Compound & Space group & System & Method & Remark & Cell volume per atom [A^3/atom] & experimental value \\
\hline
Mo$_{7}$Co$_{6}$ & R$\bar{3}$m & - & HSE06 & - & 12.7 & - \\
W2Co2Ni3 & Cmmm & - & SevenNet-0 (machine-learned potential) & - & 12.3 & - \\
AgAu$_{3}$O$_{4}$ & P$\bar{1}$ & P$\bar{1}$-ordered, unlike-pair fraction 46% & PBEsol & - & 15.6 & - \\
BaCaRuBO$_{6}$ & F$\bar{4}$3m & - & SevenNet-l3i5 (machine-learned potential) & not the ground state & 11.0 & - \\
LaZn$_{3}$Al & I4mm & uniaxial strain ∥ [110]: +0.8% & r2SCAN & - & 19.8 & - \\
tetragonal silver indium sulfide & - & - & PET-OMat-S (machine-learned potential) & - & 25.2 & volume 24.16 Å³/atom (diffraction) \\
Na$_{3}$VTe$_{4}$ & R3m & at 4.5 GPa & BEEF-vdW & - & 26.8 & - \\
AgIn$_{5}$ & I4/mcm & at 1 GPa & PBEsol & - & 23.8 & - \\